formula & space group & system & theory & remark & result & expt. \\
\hline
N2 O3 Zr3 & No. 36 & - & PBEsol & - & computed band-gap energy 2.78 eV & - \\
HfTa2W2C5 & Imm2 & +2.4% uniaxial strain along [010], other dimensions held & SevenNet-l3i5 (machine-learned potential) & - & strain-induced change in total energy 10.52 meV/atom; uniaxial stress (+ tensile, − compressive) 11.96 GPa & - \\
Cl1 H2 Li1 O1 & No. 63 & +1.5% biaxial (100) strain at constant perpendicular cell length & PBE & doubtful & hole conductivity effective mass (directional harmonic mean) 1.772 m_e & - \\
As1 Fe1 Re1 & No. 189 & pressure: 10 GPa & PBE & - & total magnetic moment per atom 0.09 Bohr magnetons per atom & - \\
O5 Ta2 & No. 65 & - & PBE & - & lowest zone-center optical phonon frequency (negative if imaginary) -27.47 cm^-1; average electronic part of the relative permittivity 5.435; static refractive index n(0) averaged over directions 2.331 & O5 Ta2 (phase not stated): electronic permittivity = 4.84 (from refractive index squared), refractive index = 2.24 (single crystal, at 514.5 nm) \\
ordered In$_{0.25}$Al$_{0.5}$Ga$_{0.25}$As$_{0.75}$Sb$_{0.25}$ & No. 1 & P1-type order, 58% pairs of dissimilar atoms & PBEsol & doubtful: it relaxed to a cell whose proportions differ from the given one's by over 8% & volume per atom 25.5 Å^3/atom & - \\
β-CoSO$_4$ & - & - & PBE+U & - & largest local magnetic moment (spin contribution) 2.760 μB & ordered moment = 3.2 μB (β, powder, for Co, non-collinear antiferromagnetic state, low temperature, neutron diffraction) \\
CuAu-type In$_{0.5}$Ga$_{0.5}$P & - & - & PET-MAD-S 1.6 (machine-learned potential) & without LO-TO splitting & highest phonon wavenumber at q = 0 (without LO–TO splitting) 341 cm^-1 & In0.5Ga0.5P (alloy, F-43m): highest zone-centre phonon = 372 cm⁻¹ (infrared transmission) \\
Co1 Fe2 Ni1 & No. 187 & (11$\bar{2}$0) in-plane biaxial strain of +1% & PBEsol & - & total magnetic moment per atom 1.65 Bohr magnetons per atom & - \\
CdSn3S4 & P4mm & at 4 GPa & rev-vdW-DF2 & - & crystallographic density D$_x$ 5.872 g/cm^3; mean nearest-neighbour (NN) spacing 2.725 Å; min. Cd–1NN distance 2.756 Å; longest Cd–neighbour distance in the first coordination sphere 2.756 Å; ΔV/V -14.85 % & - \\
ordered Cd$_{0.25}$Zn$_{0.75}$S & No. 156 & uniaxial strain ∥ [1$\bar{1}$00]: +2.4% & Stillinger-Weber (force field) & - & strain-induced change in total energy 3.712 meV/atom; uniaxial stress (+ tensile, − compressive) 2.439 GPa & - \\
Bi2 Ga1 Tl1 & No. 115 & at the lattice parameters of InGaBi$_2$ & LDA & - & Fermi-surface average of v$_F$ 6.457 10⁵ m/s & - \\
Pb3Si & P3m1 & - & PBE & - & volume per atom 36.9 Å^3/atom & - \\
Al4AsP3 & P-43m & - & PBEsol & - & volume per atom 21.0 Å^3/atom & - \\
ScGaO3 & R3c & - & HSE06 & - & computed band-gap energy 5.68 eV & - \\
NbW2MoSe8 & Pmm2 & +1% uniaxial strain along [001] & GFN1-xTB (tight binding) & - & computed band-gap energy 0.00 eV & - \\
Al7 Ni1 & No. 187 & (0001) in-plane biaxial strain of +1.5% & BLYP & - & electronic DOS in a window of about ±0.2 eV centered on the Fermi energy 0.410 states/eV per atom; strain-induced change in total energy 2.010 meV/atom; average in-plane normal stress (+ tensile, − compressive) 1.325 GPa & - \\
Fe3 Sn1 & No. 225 & - & PBE & - & crystallographic density D$_x$ 8.718 g/cm^3; mean nearest-neighbour (NN) spacing 2.606 Å; length of lattice vector a 6.019 Å; ⟨d$_{NN}$⟩ (Sn site, 8-fold coordination) 2.606 Å & - \\
ordered W$_{0.5}$Mo$_{0.5}$Pt & No. 25 & - & r2SCAN & - & length of lattice vector a 2.734 Å; length of lattice vector b 4.480 Å; length of lattice vector c 4.960 Å; crystallographic density D$_x$ 18.32 g/cm^3; mean nearest-neighbour (NN) spacing 2.734 Å & - \\
O6 Ru1 Sn1 Sr2 & No. 87 & - & r2SCAN & doubtful: it includes the strain energy of another functional's geometry & formation energy -2.25 eV atom⁻¹ & - \\
ordered CdS$_{0.5}$Se$_{0.5}$ & No. 24 & - & r2SCAN & - & electron effective mass 0.12 m_e & - \\
open-framework Si (Si24) & Cmcm & -1.2% uniaxial strain along [010] & MACE-MPA-0 (machine-learned potential) & - & volume per atom 21.6 Å^3/atom & unstrained Si (Fd-3m): volume = 20.02 Å³/atom (298 K, diffraction) \\
Mo1 Re1 S4 & No. 6 & uniaxial strain ∥ [100]: +1% & LDA & - & computed band-gap energy 0.00 eV & - \\
Cr2CoV6O18 & P-1 & - & PBE+U & - & largest local magnetic moment (spin contribution) 2.920 μB & - \\